First-principles data

- VMoNi10 (P-1, #2): HSE06 hybrid DFT cell volume per atom 10.9 A^3/atom
- tantalum monophosphide (I41md, #109), -3.6% strain applied along the [001] axis: revTPSS cell volume per atom 15.3 A^3/atom
- B2Al5As4Sb3 (R3m): N12 cell volume per atom 22.1 A^3/atom
- tetragonal BaTiO3 (P4mm), -0.8% biaxial strain in the (110) plane: PET-OMat-S (machine-learned potential) cell volume per atom 13.4 A^3/atom [lab value: unstrained BaTiO3 (P4mm): volume = 12.81 Å³/atom (298 K, diffraction)]